Calculated properties

[RPBE] rhombohedral Co3 Ge1 Pt1 Si3 (R3, No. 146), (0001) in-plane biaxial strain of -1.2%: density of states within about 0.2 eV of the Fermi energy = 0.456 states/eV per atom
[LAK] RuSiS4 (Cmmm): density of states within about 0.2 eV of the Fermi energy = 0.350 states/eV per atom
[DFT-PBE] PdCo (R-3m): density of states within about 0.2 eV of the Fermi energy = 1.164 states/eV per atom, Fermi velocity averaged over the Fermi surface = 3.390 10⁵ m/s, spin polarization near E_F = -75.60 %, maximum site-projected spin moment = 1.924 μB; vs experimental value: PdCo (phase not stated): ordered moment 2 μB (for Co, neutron diffraction)
[DFT (LDA)] cubic Mn1 W1 (Pm-3m, No. 221) (remark: not the ground state): density of states within about 0.2 eV of the Fermi energy = 1.541 states/eV per atom, Fermi velocity averaged over the Fermi surface = 2.931 10⁵ m/s, spin polarization near E_F = 19.04 %, maximum site-projected spin moment = 0.139 μB
[SCAN] trigonal Co2 Pd1 (P-3m1, No. 164), (0001) in-plane biaxial strain of +1.5%: density of states within about 0.2 eV of the Fermi energy = 0.759 states/eV per atom, Fermi velocity averaged over the Fermi surface = 4.043 10⁵ m/s, spin polarization near E_F = -64.88 %, maximum site-projected spin moment = 1.944 μB
[rev-vdW-DF2] trigonal B1 Ga1 N1 P1 (P3m1, No. 156), lattice parameters set to AlBNP values: density of states within about 0.2 eV of the Fermi energy = 0.209 states/eV per atom
[DFT-r2SCAN] TiTaNbN3 (P3m1), at 10 GPa: density of states within about 0.2 eV of the Fermi energy = 0.384 states/eV per atom
[DFT-PBEsol] marcasite-type cobalt diarsenide: density of states within about 0.2 eV of the Fermi energy = 0.345 states/eV per atom
[DFT (LDA)] cubic ordered Nb0.5Ta0.5Mo (Fm-3m, No. 225): density of states within about 0.2 eV of the Fermi energy = 0.584 states/eV per atom
[DFT-PBE] rhombohedral C1 Si7 (R3, No. 146), (0001) in-plane biaxial strain of +1.6%: density of states within about 0.2 eV of the Fermi energy = 0.116 states/eV per atom, E(ε) − E(0) = 4.969 meV per atom, ⟨σ_∥⟩ (tension positive) = 3.031 GPa
[DFT-PBEsol] hexagonal ordered Ta0.5Nb0.5N (P-6m2, No. 187) (remark: doubtful): density of states within about 0.2 eV of the Fermi energy = 0.072 states/eV per atom
[DFT-PBEsol] monoclinic Mo1 N4 Nb2 Zr1 (P2/m, No. 10), +0.8% uniaxial strain parallel to [010]: density of states within about 0.2 eV of the Fermi energy = 0.290 states/eV per atom, E(ε) − E(0) = 0.779 meV per atom, applied uniaxial stress (σ > 0 for tension) = 2.965 GPa
[DFT-PBE] tetragonal Al1 Ge1 Nd1 (I41md, No. 109): density of states within about 0.2 eV of the Fermi energy = 1.373 states/eV per atom, spin polarization near E_F = 76.50 %, maximum site-projected spin moment = 3.096 μB; vs experimental value: ordered moment 3.03 μB (tetragonal LaPtSi type, for Nd, 1.5 K, single crystal neutron diffraction)
[DFT (LDA)] hexagonal Re1 Sn1 Te4 (P-6m2, No. 187): density of states within about 0.2 eV of the Fermi energy = 0.729 states/eV per atom
[DFT-r2SCAN] rhombohedral ordered KAl1.5Ga1.5 (R3m, No. 160), lattice parameters set to K2In3Ga3 values: density of states within about 0.2 eV of the Fermi energy = 0.230 states/eV per atom
[DFT-r2SCAN] orthorhombic Au3 Cu3 Sn2 (Amm2, No. 38): density of states within about 0.2 eV of the Fermi energy = 0.245 states/eV per atom